Calculated properties

With LDA, we obtain for a neutral Sn vacancy (site 3 of 4) in CdSn7O8 (Pmm2) (32-atom cell) a near-Fermi-level density of states (DOS, window half-width ≈ 0.4 eV) of 0.159 states/eV per atom.
Calculations on the (100) face of YRu2GeSi (I4mm, No. 107) (4.2 Å film) with GGA-PBEsol yield an E_vac − EF of 4.47 eV.
With vdW-DF2, we obtain for IrAlF6 (R-3, No. 148) (remark: doubtful) an orientationally averaged effective hole mass (harmonic average) of 7.116 m0.
Calculations on Ta substituting for Nb in a sheet of NbSn3S8 (1 in 4) with HSE12 (remark: doubtful: this k-mesh is coarse for a metal) yield an E_vac − EF of 5.76 eV.
With LDA, we obtain for a neutral missing Bi atom (v(Bi)) (site 2 of 3) in MgBi4O8 (P-1, No. 2) (26-atom cell, from the pure elements) a defect formation energy of 6.02 eV.
Calculations on the (010) face of Rh4NiZn (C2/m, No. 12) (3.9 Å film) with r2SCAN+rVV10 (remark: doubtful) yield a near-Fermi-level density of states (DOS, window half-width ≈ 0.2 eV) of 1.254 states/eV per atom.
Calculations on a neutral Rh interstitial in Ba8RhPtAg2 (P2/m) (24-atom cell) with HSE yield a near-Fermi-level density of states (DOS, window half-width ≈ 0.4 eV) of 0.497 states/eV per atom.
Calculations on Hg2NBr (P63/mmc) with DD-PBE0 yield a calculated largest gap near EF of 2.436 eV and a calculated E_LUMO − E_HOMO of 2.436 eV.
Calculations on Al3Pt2 (P-3m1, No. 164) with GGA-PBEsol yield a calculated band gap of 0.00 eV.
Calculations on Nb at the Ta position (Nb(Ta)) in TiTaMo2 (P4/mmm, No. 123) (1 in 8) with GGA-PBEsol yield a near-Fermi-level density of states (DOS, window half-width ≈ 0.4 eV) of 1.157 states/eV per atom.
Calculations on LaBiO2Te (P21/m, No. 11) with r²SCAN yield an average electron effective mass of 0.86 m0.
Calculations on the (11-20) surface of Ni3Cu (R-3m) (7.4 Å film) with HSE yield a near-Fermi-level density of states (DOS, window half-width ≈ 0.2 eV) of 0.284 states/eV per atom, an electron spin polarization in an energy window around EF of -2.98 % and a largest atomic spin magnetic moment of 1.075 Bohr magnetons.
With r2SCAN+D3(BJ), we obtain for Sb at the Se position (Sb(Se)) (site 5 of 5) in Hf3TiSe5Te3 (P3m1, No. 156) (20% Sb) a length of lattice vector a of 3.740 Å, a c-axis lattice parameter of 26.35 Å, a mean dopant–neighbour distance over the 3 closest atoms of 3.012 Å and a relative change in volume per atom of 0.958 %.
Calculations on a neutral missing Ge atom (v(Ge)) (4-fold site) in Ba2Zn4InGe3 (P-4m2, No. 115) (30-atom cell) with r²SCAN yield a near-Fermi-level density of states (DOS, window half-width ≈ 0.4 eV) of 0.296 states/eV per atom.
Calculations on a neutral missing O atom (v(O)) (3-fold site) in Sc6ReO12 (R-3, No. 148) (38-atom cell) with GGA-PBEsol (remark: doubtful: the cell isn't fully relaxed) yield a total spin magnetic moment of the cell of 4 Bohr magnetons and a largest atomic spin magnetic moment of 1.052 Bohr magnetons.
With HSE, we obtain for the (111) face of Co8N (Fm-3m, No. 225) (4.1 Å film) (remark: doubtful: the cells may be in different spin or electronic states, so their differences needn't come from the stated change) a near-Fermi-level density of states (DOS, window half-width ≈ 0.2 eV) of 0.211 states/eV per atom, an electron spin polarization in an energy window around EF of -57.77 % and a largest atomic spin magnetic moment of 2.192 Bohr magnetons.
Calculations on Br at the Cl position (Br(Cl)) in Hg3AsS4Cl (P63mc, No. 186) (1 in 4) with GGA-PBEsol (remark: doubtful: it relaxed to a cell whose proportions differ from the given one's by over 8%) yield a calculated largest gap near EF of 1.393 eV and a calculated E_LUMO − E_HOMO of 1.393 eV. Experiment gives Hg3AsS4Cl (P63mc) an optical gap of 2.41 eV (taken as an indirect gap, at room temperature, from a Tauc plot of absorption, on a single crystal).
With GGA-PBEsol, we obtain for the (100) surface of KLiS (P4/nmm) (17.1 Å film) a calculated band gap of 2.60 eV.
With HSE, we obtain for Sn at the Ge position (Sn(Ge)) in InGeO3 (P-31m, No. 162) (1 in 6) a calculated largest gap near EF of 2.572 eV and a calculated E_LUMO − E_HOMO of 2.572 eV.
With r²SCAN, we obtain for Hf2TiVO8 (Pmmm, No. 47) a largest atomic spin magnetic moment of 0.896 Bohr magnetons.
With r²SCAN, we obtain for CrMo5Ge2 (P-4m2, No. 115) a volume of 14.6 Å³/atom.
Calculations on a (001) film of Ag4Cu (about 11 Å thick ({103} on the underlying tetragonal axes)) with r²SCAN yield an E_vac − EF of 4.17 eV.
Calculations on Co at the Ta position (Co(Ta)) in wolframite-type indium orthotantalate (1 in 4) with HSE yield an energy of substitution of 9.88 eV.
With SCAN+rVV10, we obtain for the (10-10) surface of Sr2CaAg6 (P6/mmm) (21.2 Å film) an E_vac − EF of 3.42 eV.
Calculations on MnAu2Ga (Fm-3m, No. 225) with WC yield a calculated band gap of 0.00 eV.
With r2SCAN+rVV10, we obtain for ScGeSbTe4 (Cm, No. 8) a length of lattice vector a of 7.288 Å, a lattice parameter b of 4.205 Å, a c-axis lattice parameter of 13.85 Å, a density of 5.956 g/cm3, a mean nearest-neighbour distance of 2.927 Å and an average nearest-neighbor distance around Ge (CN = 6) of 2.985 Å.
Calculations on N at the O position (N(O)) (site 1 of 3) in ferrous selenate (FeSeO4) (Pmn21, No. 31) (6.25% N) with HSE (remark: not the ground state) yield a calculated E_LUMO − E_HOMO of 1.540 eV, a total spin magnetic moment of the cell of 17 Bohr magnetons and a largest atomic spin magnetic moment of 4.108 Bohr magnetons.
With r2SCAN+D3(BJ), we obtain for Ba3Rh4Sn4 (I-42m, No. 121) a near-Fermi-level density of states (DOS, window half-width ≈ 0.4 eV) of 0.514 states/eV per atom.
Calculations on the (10-10) surface of TaMo2N3 (P-31m) (4.3 Å film) with HSE yield an E_vac − EF of 3.86 eV.
With GGA-PBEsol, we obtain for a neutral Ge antisite on the S site (Ge(S)) (site 1 of 2) in La4GeAsS2 (P2/m, No. 10) (32-atom cell) a near-Fermi-level density of states (DOS, window half-width ≈ 0.4 eV) of 0.335 states/eV per atom.
With r²SCAN, we obtain for Li at the Al position (Li(Al)) in C38-type manganese aluminum germanide (1 in 8) an energy of substitution of 0.03 eV.
Calculations on a neutral missing Se atom (v(Se)) (site 1 of 2) in ordered PbSe0.375Te0.625 (P-4m2, No. 115) (32-atom cell) with WC yield a calculated E_LUMO − E_HOMO of 0.000 eV.